| Crystal | Space group | Case | experiment | Method | Remark | Highest Γ-point phonon frequency [1/cm] |
|---|---|---|---|---|---|---|
| sodium indate | R-3m, no. 166 | - | - | DFT (PBEsol) | without LO-TO splitting | 474 |
| ZrTiS6 | Pm | +1.8% shear strain between [010] and [001] | - | PET-OMat-S+D3(BJ) (machine-learned potential) | without LO-TO splitting | 550 |
| RhNiCu | P3m1 | - | - | r2SCAN meta-GGA | without LO-TO splitting | 269 |
| Ba2ScAuO4 | P4/mmm | on the lattice of Ba2ScAgO4 | - | r2SCAN+D3(BJ)-ATM | without LO-TO splitting | 664 |
| HgZn2CdSSe3 | Cm, no. 8 | - | - | Stillinger-Weber (force field) | without LO-TO splitting | 421 |
| PdNiAs | P-62m, no. 189 | - | - | r2SCAN meta-GGA | without LO-TO splitting | 242 |
| post-perovskite magnesium metagermanate | Cmcm, no. 63 | under uniaxial strain of +2.25% in the [010] direction, other dimensions fixed | unstrained MgGeO3 (R-3): highest zone-centre phonon 722 cm⁻¹ (powder, Raman and infrared spectroscopy) | DFT (PBEsol) | without LO-TO splitting | 714 |
| H4FeO2Br2 | C2/m | - | - | LDA+U | without LO-TO splitting | 3220 |